First-principles data

We ran DFT-LDA on Zr₅S₂Se₆Te₂ in P3m1, no. 156 (remark: doubtful: it includes the strain energy of another functional's geometry) and found that its formation energy is -1.28 eV/atom.
We ran evGW@r2SCAN on magnesium sulfide (MgS₂) in Pa-3, no. 205 and found that its calculated band gap is 4.72 eV.
We ran DFT-LDA on the Mn-Sn compound Mn₅Sn in Cmmm, no. 65 and found that its calculated band gap is 0.00 eV.
We ran r²SCAN on the Nb-V-Ni compound NbVNi₂ in Imma, no. 74 and found that its formation energy is -0.11 eV/atom.
We ran rev-vdW-DF2 on AlSiS in R-3m, no. 166 (under biaxial strain of -0.75% in the (0001) plane) and found that its volume is 21.4 Å³/atom.
When Na₂SeS in P6₃mc, no. 186 is calculated with HSE, the density is 2.718 g/cm³, the mean distance to the nearest neighbour is 2.612 Å, the lattice constant a is 4.582 Å, the lattice constant c is 10.55 Å, the mean distance from Se to its nearest neighbour is 2.289 Å and the mean distance from S to its nearest neighbour is 2.289 Å.
We ran PET-OMat-S (machine-learned potential) on MgCu₂GeSe₄ in I-42m, no. 121 ([001] axis strained by +3%, remaining dimensions unchanged) and found that its energy relative to the unstrained cell is 4.772 meV/atom and its uniaxial stress, positive in tension is 2.155 GPa.
When yttrium nickel boride (YNiB₂) in Amm2, no. 38 ([100] axis strained by +2.25%, remaining dimensions unchanged) is calculated with HSE (remark: without LO-TO splitting), the highest zone-center phonon is 1023 cm-1.
When Pd5Zn in Cmmm is calculated with r2SCAN+rVV10, the formation energy is -0.25 eV/atom.
We ran HSE on the Nb-Ta-Mo compound Nb₃TaMo₄ in P4/mmm, no. 123 and found that its density of states within about 0.2 eV of the Fermi level is 0.532 states/eV per atom.
As measured, GaAl2N3 (alloy, P63mc) has a band gap of 4.87 eV (film, optical transmittance and reflectance). When gallium aluminum nitride (GaAl₂N₃) in Imm2, no. 44 (under biaxial strain of -2% in the (001) plane) is calculated with HSE, the calculated smallest direct gap is 4.670 eV.
We ran mBJ on AgInC₄N₄ in P-43m, no. 215 (remark: doubtful: the run may have ended in a false, metastable or unconverged electronic or spin state) and found that its calculated band gap is 4.52 eV.
We ran HSE on scandium indium sulfide (ScInS₂) in P6₃/mmc, no. 194 and found that its calculated smallest direct gap is 2.221 eV and its energy relative to the R3m structure is -13.60 meV/atom.
We ran OFR2 on TaNb2Au6 in R-3m (at 4 GPa) and found that its calculated band gap is 0.00 eV.
We ran GGA-PBEsol on the Sc-Zn-Al-In compound Sc₆Zn₂AlIn₃ in I4mm, no. 107 and found that its formation energy is -0.46 eV/atom.
We ran r²SCAN on the V-W compound V₂W in I4/mmm, no. 139 and found that its volume is 14.1 Å³/atom.
We ran HSE on Sc2RuPd in P4/mmm and found that its volume is 17.0 Å³/atom.
When aluminum bismuth selenide (AlBiSe) in P2₁/m, no. 11 (uniaxial [010] strain of +2.4%) is calculated with DFT-LDA, the energy relative to the unstrained cell is 2.982 meV/atom and the uniaxial stress, positive in tension is 1.428 GPa.
We ran rVV10 on InAsSb₂Se₂Te₄ in Pm, no. 6 (remark: without LO-TO splitting) and found that its highest zone-center phonon is 171 cm-1.
We ran GGA-PBEsol on RbMgAgTe2 in I-4m2 (+0.5% uniaxial strain along [001]) and found that its lowest optical phonon at the zone centre (negative if imaginary) is 47.23 cm⁻¹, its mean electronic relative permittivity is 6.334 and its long-wavelength refractive index (mean over directions) is 2.517.
When the Ta-Zr-Mo-Al compound TaZr₃Mo₃Al in R3, no. 146 is calculated with GGA-PBEsol, the bulk modulus is 161 GPa.
When Pd2AgB in R3m is calculated with PET-OMat-S (machine-learned potential), the shear modulus (Hill average) is 31.08 GPa, the Young's modulus (Hill average) is 85.64 GPa, the elastic constant C11 is 144.7 GPa, the elastic constant C12 is 90.94 GPa, the elastic constant C13 is 104.9 GPa and the elastic constant C33 is 171.6 GPa.
When Cu₆SnWSe₄S₄ in Imm2, no. 44 (under biaxial strain of +0.8% in the (010) plane) is calculated with PET-OMat-S (machine-learned potential), the volume is 21.7 Å³/atom.
When the Pd-Cu compound Pd₃Cu in Pmm2, no. 25 is calculated with HSEsol+SOC, the calculated band gap is 0.00 eV.